Computed values

SrMgSnSe4 [Fdd2] / DFT (PBEsol) / formation energy: -1.09 eV per atom
monoclinic Pb3BiP3O12 [Cc] / vdW-DF-cx / formation energy: -1.96 eV per atom
scheelite-type BaMoO4 [I41/a] / PBE0 / formation energy: -2.60 eV per atom [experimental value: formation enthalpy -1547 kJ/mol (powder, 298.15 K, solution calorimetry)]
monoclinic CdNa2Ge2S6 [Cc] / B3LYP / formation energy: -0.81 eV per atom